DFT results

| formula | symmetry | case | method | remark | result | experiment |
|---|---|---|---|---|---|---|
| monoclinic nickel diphosphide | C2/c, #15 | +1.6% biaxial strain in the (100) plane, other dimensions held | PBEsol | doubtful: the k-points may have missed a band edge, or a crossing of bands | hole conductivity effective mass (directional harmonic mean) 0.330 m_0 | - |
| cubic barium zirconium oxide | Pm-3m, #221 | - | LDA | - | volume per atom 14.3 Å³ per atom | volume = 14.73 Å³/atom (diffraction) |
| Al2In5Sb7 | R3m, #160 | - | MACE-MPA-0 (machine-learned potential) | - | volume per atom 34.3 Å³ per atom | - |
| wurtzite aluminium nitride | P6_3mc, #186 | +2% biaxial strain in the (0001) plane, other dimensions held | PBE | - | energy difference ΔE with respect to the unstrained lattice 12.58 meV/atom; average in-plane stress (σ_xx + σ_yy)/2 (tensile > 0) 9.155 GPa | - |
| Mg2MnS3 | I-4m2, #119 | - | HSE06 | - | maximum spin magnetic moment on a single atom 4.172 Bohr magnetons | - |
| ordered Ge0.5Si0.5O2 | P2, #3 | - | SevenNet-l3i5+D3(BJ) (machine-learned potential) | - | E_f -2.23 eV atom⁻¹ | - |
| PdZrSe4 | P2/m, #10 | - | rev-vdW-DF2 | - | E_f -0.74 eV atom⁻¹ | - |
| beta-nickel diarsenide | - | - | r²SCAN | - | lowest optical-branch frequency at the BZ center (negative for an imaginary mode) 125.3 cm⁻¹ | - |
| Ti3NbO8 | C2/m, #12 | -2.4% biaxial strain in the (001) plane | PBEsol | - | energy difference ΔE with respect to the unstrained lattice 11.31 meV/atom; average in-plane stress (σ_xx + σ_yy)/2 (tensile > 0) -7.008 GPa | - |
| NaH2AlCO5 | Imma, #74 | - | LDA | - | lattice parameter along the a axis 5.531 Å; b 6.617 Å; c 10.12 Å; theoretical density 2.582 g/cc; average distance from each atom to its closest neighbor 1.335 Å | a = 5.585, b = 6.759, c = 10.425 Å (diffraction, on the paper's own axes), density = 2.44 g/cm³ (dawsonite, specific gravity) |
| tantalum monophosphide (TaP) | P-6m2, #187 | on the lattice of MoP | PBEsol | - | D(E) averaged from about 0.2 eV below to about 0.2 eV above E_F 0.153 states/eV per atom; average Fermi velocity 4.609 10⁵ m/s | - |
| TiHfO4 | Cmmm | on the lattice of SnHfO4 | revTPSS | - | calculated band gap 1.99 eV | TiHfO4 (orthorhombic, Pbcn): optical gap = 3.42 eV (film, as deposited, indirect allowed transition, XPS Hf:Ti 0.48:0.52, optical absorption) |